{"compound": "TaO2F", "space_group": "Imma", "method": "DFT-r2SCAN", "ΔH_f [eV per atom]": -3.24}
{"compound": "Ba₂TiSnO₆", "space_group": "No. 225", "method": "DFT-PBEsol", "ΔH_f [eV per atom]": -2.81}
{"compound": "MgIn₂ZnF₆", "space_group": "No. 225", "method": "DFT-PBEsol", "ΔH_f [eV per atom]": -2.36}
{"compound": "Ni2In-type Mg2Sn", "space_group": "P63/mmc", "method": "PET-MAD-S 1.6 (machine-learned potential)", "ΔH_f [eV per atom]": -0.03, "expt.": "Mg2Sn (Fm-3m): formation enthalpy = -75 kJ/mol (experimental value quoted from earlier work)"}